Computed values

Q: What does DFT (LDA) give for C2H4N2Se2 (space group P2_1/c) (P = 1 GPa)?
A: The calculated smallest direct gap is 1.619 eV.

Measurements on unstrained LiAlSe2 (Pna21) find a band gap of 3.6 eV (powder, optical band gap).
Q: What does DD-RSH-CAM give for lithium aluminum selenide (space group I-42d) (-2.4% [100] uniaxial strain)?
A: The calculated smallest direct gap is 4.596 eV.

Q: What does DFT-HSE06 give for SnBrI (space group Pnma) (+1% biaxial strain in the (001) plane)?
A: The calculated smallest direct gap is 3.066 eV.

Q: What does HSE06+D3(BJ) give for C6N6O3 (space group P2_1) (+2.25% (001) biaxial strain)?
A: The calculated smallest direct gap is 3.951 eV.

Q: What does DFT (LDA) give for Ga7NP6 (space group I-4m2)?
A: The calculated smallest direct gap is 0.841 eV.

As measured, Sn2TiO4 (P42/mbc) has an optical gap of 1.5 eV (roughly, the onset of the photovoltage, at an unstated temperature, by surface photovoltage spectroscopy, on a powder).
Task: estimate the DFT-PBEsol result for Sn2TiO4 (tin titanium oxide) (space group P4_2/mbc) (+1.5% [110] uniaxial strain).
Answer: calculated smallest direct gap 1.105 eV

Experiment gives Mg2SiO4 (forsterite, Pnma) a band gap of 8.4 eV (single crystal).
Task: estimate the DFT-r2SCAN result for Mg2SiO4 (space group I-42d).
Answer: calculated smallest direct gap 5.317 eV

Task: estimate the r²SCANh result for Al3Ga3S6TeSe2 (space group Cm) ((001) plane strained biaxially by +3%, remaining dimensions unchanged).
Answer: calculated smallest direct gap 1.669 eV

Q: What does DD-r²SCANH give for C8H2Cl4O4 (space group C2/m)?
A: The calculated smallest direct gap is 6.470 eV.

Task: estimate the HISS result for Tl3Bi3Te5Se (space group Cm).
Answer: calculated smallest direct gap 1.001 eV and hole mass (harmonic mean over directions) 0.203 m_e

Task: estimate the DD-RSH-CAM result for Mg4HgPbSe4Te2 (space group Cm) ((010) plane strained biaxially by +3%, remaining dimensions unchanged).
Answer: calculated smallest direct gap 2.222 eV

As measured, In5P2As3 (alloy, F-43m) has a band gap of 0.79 eV (film, 77 K, photoluminescence).
Q: What does revPBE0 give for In5P2As3 (space group I-4m2) (+0.8% (110) biaxial strain) (remark: doubtful: the k-mesh, or the interpolation on it, may be too coarse)?
A: The calculated smallest direct gap is 1.232 eV.

Task: estimate the M06-HF result for wolframite-type ScTaO4 (space group P2/c) (-2.4% uniaxial strain along [010]).
Answer: calculated smallest direct gap 12.86 eV

In experiments on Cu2O (Pn-3m), the band gap is 2.17 eV (0 K).
Task: estimate the DD-r²SCANH result for Cu2O (space group Pn-3m).
Answer: calculated smallest direct gap 1.796 eV

Q: What does DFT-HSE06 give for HgCd3S4 (mercury cadmium sulfide) (space group R3m)?
A: The calculated smallest direct gap is 1.527 eV.

Q: What does DFT (LDA) give for Si2HCl5 (space group P2_1/c) (P = 1 GPa)?
A: The calculated smallest direct gap is 4.493 eV.

Task: estimate the HSE06+D3 result for SeBr3 (space group Cm).
Answer: calculated smallest direct gap 2.320 eV

Q: What does vdW-DF-C09 give for LiCd2GaTe4 (space group I-42m)?
A: The calculated smallest direct gap is 1.240 eV.

Task: estimate the GW (G₀W₀@PBEsol) result for BaSr3O8 (barium strontium oxide) (space group Pmm2).
Answer: calculated smallest direct gap 5.281 eV and median energy of the optical transitions 12.25 eV

Task: estimate the PBEsol+D3(BJ) result for Si2H8NO2P (space group P21/c).
Answer: calculated smallest direct gap 3.079 eV

Q: What does DD-r²SCANH give for ScAl6GaN8 (scandium aluminum gallium nitride) (space group P3m1)?
A: The calculated smallest direct gap is 4.892 eV.

In the lab, Cu3NbSe4 (P-43m) shows a smallest direct gap of 2.45 eV (powder, optical absorption).
Q: What does DFT-HSE06 give for copper niobium selenide (space group I-42m)?
A: The calculated smallest direct gap is 1.194 eV.

Task: estimate the LC-ωPBE result for K2NiF4-type calcium orthogermanate ([110] axis strained by +1.5%, remaining dimensions unchanged).
Answer: calculated smallest direct gap 11.10 eV

Q: What does DFT-PBEsol give for BaLuTe2F (space group P4/mmm)?
A: The calculated smallest direct gap is 0.743 eV.

Task: estimate the DFT-HSE06 result for CsKCa2As2 (cesium potassium calcium arsenide) (space group P4mm).
Answer: calculated smallest direct gap 2.177 eV and median energy of the optical transitions 4.601 eV

Q: What does DFT-r2SCAN give for Mg4ZnS4Se (space group R3m)?
A: The calculated smallest direct gap is 2.843 eV.

Q: What does TASK give for Ag2TeCl6 (space group R-3) (+0.5% (11-20) biaxial strain)?
A: The calculated smallest direct gap is 3.193 eV.

Task: estimate the DFT-PBEsol result for Au2AlInS4 (space group P2221) (on the lattice of Au2ScInS4).
Answer: calculated smallest direct gap 0.646 eV

Q: What does vdW-DF-C09 give for calcium hexafluorotitanate (space group Fm-3m)?
A: The calculated smallest direct gap is 4.873 eV.

Q: What does r²SCAN+D4 give for tetraphosphorus nonasulfide (space group P2_1/c) (+1% [100] uniaxial strain)?
A: The calculated smallest direct gap is 2.898 eV.

Task: estimate the DFT-HSE06 result for Sc2InGaN4 (scandium indium gallium nitride) (space group Ima2) (P = 2.5 GPa).
Answer: calculated smallest direct gap 3.171 eV

Task: estimate the DD-RSH-CAM result for B4P3As (space group I-42m).
Answer: calculated smallest direct gap 2.023 eV